Calculated properties

| compound | space group | system | functional | remark | result | measured |
|---|---|---|---|---|---|---|
| SnSSe | - | sheet, -1.2% uniaxial strain along a shortest lattice vector | r2SCAN meta-GGA | - | hole effective mass m_h* harmonically averaged over directions 0.391 m_e; elastic strain energy 1.347 meV per atom; σ_2D (uniaxial, tensile positive) -0.867 N/m | - |
| CuPt-ordered InGaSb₂ | R3m, #160 | (0001)-plane biaxial strain: +2% | PET-OMat-S (machine-learned potential) | without LO-TO splitting | highest-frequency Γ mode without LO–TO splitting 188 cm^-1 | - |
| TiW2NbS8 | P3m1 | - | PBE+D3(BJ) | - | mean atomic volume 17.9 Å³/atom | - |
| HfGeSi₂O₈ | Immm, #71 | - | r2SCAN meta-GGA | - | calculated bandgap energy 3.28 eV | - |
| ScGe₂SbS₅ | - | atomically thin sheet, biaxially strained in plane by +0.5% | HSE06 hybrid DFT | doubtful | E_vac − E_VBM 6.66 eV | - |
| SnSi3 | R3m | - | DFT (PBEsol) | without LO-TO splitting | highest-frequency Γ mode without LO–TO splitting 465 cm^-1 | - |
| AgCu2In | P3m1 | - | DFT (PBE) | - | average Fermi velocity 9.281 10⁵ m/s | - |
| CaFeCoSb₂ | I4̄m2, #119 | - | r2SCAN meta-GGA | not the ground state | net magnetic moment μ 0.72 μ_B/atom | - |
| Si₃C₂Ge | P3m1, #156 | - | PBE+SOC | - | mean atomic volume 13.1 Å³/atom | - |
| Al₄P₃As | Amm2, #38 | - | DFT-LDA | without LO-TO splitting | highest-frequency Γ mode without LO–TO splitting 431 cm^-1 | - |
| Be₅Hf | P6/mmm, #191 | - | PET-OMAD-S (machine-learned potential) | - | elastic modulus C44 149.5 GPa; ν (Hill average) 0.160; longitudinal acoustic velocity (polycrystalline average) 6.452 km/s; shear sound speed (polycrystalline) 4.105 km/s; Debye temperature (elastic) 622.5 K | - |
| HfTi₃S₈ | Cm, #8 | - | DFT (PBEsol) | - | average nearest-neighbor distance at the 3-coordinate S site 2.432 angstrom | - |
| Ag₂NiGeO₄ | Pmm2, #25 | (001)-plane biaxial strain: -1% | DFT (PBEsol) | - | distance from oxygen to the furthest atom in its first coordination sphere 2.000 angstrom; lattice strain perpendicular to the (001) planes 1.386 % | - |
| Ag₉In₅ | P3m1, #156 | - | DFT (PBEsol) | - | mean atomic volume 19.6 Å³/atom | - |
| GeO | Cmce, #64 | - | rVV10 | - | volumetric mass density 4.714 g cm⁻³; ⟨d_NN⟩ 1.972 angstrom; length of lattice vector a 4.575 angstrom; lattice parameter b 4.872 angstrom; lattice parameter c 11.21 angstrom; average nearest-neighbor distance at the 4-coordinate Ge site 2.193 angstrom | - |
| Zr₃Mo₂CrN₆ | P3m1, #156 | - | r2SCAN meta-GGA | not the ground state | N(E) within ~0.4 eV of E_F 0.361 states/eV per atom; spin polarisation in the vicinity of the Fermi level 7.91 %; highest spin moment of any atom 2.192 μB | - |
| NiCu | Cmmm, #65 | - | WC | - | average Fermi velocity 3.261 10⁵ m/s; relative energy vs. the P6̄m2 polymorph 29.63 meV per atom | - |
| BaLaGaO₄ | I4mm, #107 | - | GW (G0W0 from PBE) | - | calculated bandgap energy 4.87 eV | - |
| DyCoSi | Pnma, #62 | - | DFT (PBE) | - | mean atomic volume 16.5 Å³/atom | volume 16.86 Å³/atom (diffraction) |
| Fe₂PtNi₅ | Pmmm, #47 | - | EAM (force field) | - | G_VRH 63.23 GPa; E_Hill 169.3 GPa | - |
| YGa2N3 | P-3m1 | - | PET-OMAD-S (machine-learned potential) | - | ΔE_f -0.63 eV atom⁻¹ | - |
| InCrO₃ | R3c, #161 | (101̄0)-plane biaxial strain: +2% | DFT (PBE) | - | net magnetic moment μ 0.60 μ_B/atom | - |
| Hg₂In | I4/mmm, #139 | - | DFT (PBEsol) | - | N(E) within ~0.2 eV of E_F 0.348 states/eV per atom; average Fermi velocity 13.00 10⁵ m/s | - |
| In4Al2N4AsP | Cm | +1% uniaxial strain along [010] | DFT (PBEsol) | - | calculated bandgap energy 0.00 eV | - |